Measurements on Cu3SbSe4 (I-42m) find a formation enthalpy of -0.2314 eV/atom (powder, 298 K, EMF). We ran GGA-PBE on Cu3SbSe4 (I-42m) and found that its energy of formation is -0.18 eV/atom. When orthorhombic CdMnO3 (Pnma) is calculated with r2SCAN+U, the energy of formation is -1.62 eV/atom.